According to SevenNet-0 (machine-learned potential), LiAgO (I4/mmm) (started as I-4m2) has a relative energy vs. the R3m polymorph of -196.5 meV/atom.
In the lab, EuFe2As2 (I4/mmm) shows an ordered moment of 6.8 μB (for Eu, in the orthorhombic phase that it takes on cooling). At the DFT (PBEsol) level, EuFe2As2 (No. 139) shows an electronic density of states near the Fermi level (within about 0.2 eV) of 0.943 states/eV per atom, a DOS spin polarization near E_F of 44.82 % and a maximum local spin moment of 6.658 μ_B.
At the r²SCAN+D4 level, NaLi2S3 (No. 38) shows a theoretical E_g^dir of 1.922 eV.
According to vdW-DF2, AgH4SbO4 (No. 10) has a reciprocal of the direction-averaged inverse hole effective mass of 1.572 m0.